Computed values

- Ba2NiWO6 in Fm-3m: BLYP calculated lowest direct bandgap 1.56 eV [measured: band gap = 3.2 eV (powder, UV-visible diffuse reflectance)]
- defect chalcopyrite zinc gallium selenide in I-4: r2SCAN+D3 E_form -0.8 eV per atom